crystal & symmetry & case & measured & method & remark & result \\
\hline
Os$_{2}$U & P6$_{3}$/mmc, hexagonal & (10$\bar{1}$0) face, 14.0 Å slab & - & r2SCAN & - & work function 3.9 eV \\
RuNb$_{3}$ & Cmcm, orthorhombic & (110) face, 10.4 Å slab & - & optB86b-vdW & - & calculated band gap 0.0 eV \\
TiNiSi-type SnPdLa & - & - & - & PBEsol & - & energy of formation -0.9 eV/atom \\
MoHf$_{4}$C$_{3}$N$_{2}$ & R$\bar{3}$m, rhombohedral & neutral C vacancy (next to 6 Hf), 30-atom supercell, elemental reference states & - & PET-OMat-S (machine-learned potential) & - & defect formation energy 2.3 eV \\
Ge$_{4}$SSe$_{3}$ & P2$_{1}$/m, monoclinic & neutral Se vacancy (site 1 of 3), 32-atom supercell & GeS0.25Se0.75 (alloy, Pnma): band gap 1.27 eV (nanostructure, diffuse reflectance) & LDA & doubtful: it relaxed to a cell whose proportions differ from the given one's by over 8% & calculated widest gap near the Fermi level 0.339 eV; calculated gap between filled and empty levels 0.339 eV \\
Co5Al6 & C2/m & Cd substituting for Al (12-fold site), 1 in 18 & - & rev-vdW-DF2 & - & density of states within about 0.4 eV of the Fermi level 0.482 states/eV per atom \\
Bi$_{2}$OS$_{2}$ & Ibam, orthorhombic & substitutional Mg impurity at the Bi site, 1 out of 12 & - & r2SCAN & - & substitution energy -1.3 eV \\
AlIn$_{2}$PAs$_{2}$ & P$\bar{3}$m1, trigonal & - & - & PET-OMat-S (machine-learned potential) & - & volume 21 Å³/atom \\
Au$_{3}$V & P4/nmm, tetragonal & (100) face, 6.2 Å slab & - & HSE06 & doubtful: it includes the strain energy of another functional's geometry & surface energy 1.1 J/m2 \\
MoTe$_{2}$ & P$\bar{6}$m2, hexagonal & two-dimensional (2D) nanosheet, layer count 1 & MoTe2 (P63/mmc): smallest direct gap 1.06 eV (roughly, as the A exciton's energy, at an unstated temperature, by spectroscopic ellipsometry, on exfoliated multilayer flakes) & HSE12 & - & calculated smallest direct gap 1.627 eV; hole mass (harmonic mean over directions) 0.530 m_e \\
Sn$_{2}$In$_{2}$AgAu$_{7}$ & C2/m, monoclinic & substitutional Sb impurity at the Sn site, 1 out of 4 & - & r2SCAN & doubtful & substitution energy 0.1 eV \\
AgPd$_{4}$O$_{8}$ & C2/m, monoclinic & (110) face, 15.6 Å slab & - & HSE06 & - & work function 7.1 eV \\
InPd$_{2}$S$_{3}$ & P$\bar{3}$m1, trigonal & substitutional Sn impurity at the In site, 1 out of 6 & - & r2SCAN & - & density of states within about 0.4 eV of the Fermi level 0.414 states/eV per atom \\
RhMnCaP$_{2}$ & I$\bar{4}$m2, tetragonal & (100) face, 5.9 Å slab & - & PBEsol & doubtful & mean distance to the nearest neighbour 2.408 Å; distance between the film's outermost nuclei 4.107 Å; shortest distance between two atoms 2.236 Å \\
Eu2MgSi2O7 & P-421m & Y substituting for Eu, 1 in 8 & - & HSE06 & - & density of states within about 0.4 eV of the Fermi level 0.051 states/eV per atom; spin polarisation near the Fermi level 24.56 %; net spin moment of the cell 49.44 μB; largest spin moment on one atom 6.894 μB \\
SnAu$_{5}$Y$_{6}$ & Cmmm, orthorhombic & neutral Y vacancy (next to 7 Au, 1 Sn and 6 Y), 36-atom supercell & - & r2SCAN & - & mean outward shift of the defect site's first shell of neighbours 0.003 Å; largest shift of a host atom 0.638 Å \\
Ni$_{5}$Ta & F$\bar{4}$3m, cubic & neutral Ni on the Ta site, 24-atom supercell, Ni-rich conditions & - & r2SCAN & doubtful & defect formation energy 2.0 eV \\
LiAgHgSnS3Te & P1 & - & - & r2SCAN & - & volume 26 Å³/atom \\
CaCuAs & I41md & (110) surface, 5.8 Å film & - & r2SCAN+D3(BJ)-ATM+SOC & - & ionization energy 4.0 eV \\
Rh$_{7}$Ir & Fm$\bar{3}$m, cubic & neutral Rh vacancy (next to 2 Ir and 10 Rh), 32-atom supercell, Rh-rich conditions & - & r2SCAN+D3(BJ) & - & defect formation energy 2.1 eV \\
Sn$_{2}$PbTe$_{3}$ & Immm, orthorhombic & (100) face, 6.7 Å slab & - & PBEsol & - & surface energy 0.5 J/m2 \\
LuVO3 & Pnma & (001) surface, 7.7 Å film & - & rMS-RPBEl & - & density of states within about 0.2 eV of the Fermi level 0.253 states/eV per atom; spin polarisation near the Fermi level 100 %; largest spin moment on one atom 1.864 μB \\
Bi4Te4SeS & P2/m & - & - & LDA & - & calculated band gap 0.3 eV \\
NiS$_{2}$ & Pnnm, orthorhombic & (100) face, 4.5 Å slab & - & SOGGA & doubtful: it includes the strain energy of another functional's geometry & surface energy 0.9 J/m2 \\
Cd$_{5}$MgSe$_{2}$Te$_{4}$ & P3m1, trigonal & neutral Cd vacancy (site 5 of 5), 36-atom supercell, elemental reference states & - & PET-OMat-S (machine-learned potential) & - & defect formation energy 2.9 eV \\
RhSb & Pnma & (001) surface, 15.8 Å film & - & PBEsol & - & surface energy 1.2 J/m2 \\
Mo$_{3}$NbSe$_{7}$Te & P1, triclinic & substitutional Sc impurity at the Mo site (next to 5 Se and 1 Te), 1 out of 6 & - & rVV10 & - & density of states within about 0.4 eV of the Fermi level 0.642 states/eV per atom \\
Rh$_{3}$IrMo$_{8}$Nb$_{4}$ & Cm, monoclinic & - & - & PET-MAD-S 1.6 (machine-learned potential) & - & bulk modulus 212 GPa \\
HgZnSeTe & Pmn21 & (100) surface, 8.5 Å film & - & LDA & - & electron affinity 4.1 eV \\
CdCu$_{2}$SiS$_{2}$Se$_{2}$ & Fmm2, orthorhombic & (110) face, 8.3 Å slab & - & HISS & - & ionization energy 6.5 eV \\
GaHg$_{2}$AgS$_{4}$ & I$\bar{4}$2m, tetragonal & substitutional Cd impurity at the Ag site, 1 out of 4 & - & MGGAC & - & calculated widest gap near the Fermi level 0.992 eV; calculated gap between filled and empty levels 0.000 eV \\
MoTa$_{5}$ & P4/mmm, tetragonal & neutral O in an interstitial position, 24-atom supercell & - & r2SCAN & - & density of states within about 0.4 eV of the Fermi level 0.938 states/eV per atom \\